DFT results

compound; space group; case; functional; volume [Å³ per atom]; measured
zinc-blende HgSe; F-43m; at 2 GPa; AM05; 28.0; HgSe (F-43m) at ambient pressure: volume 27.98 Å³/atom (diffraction)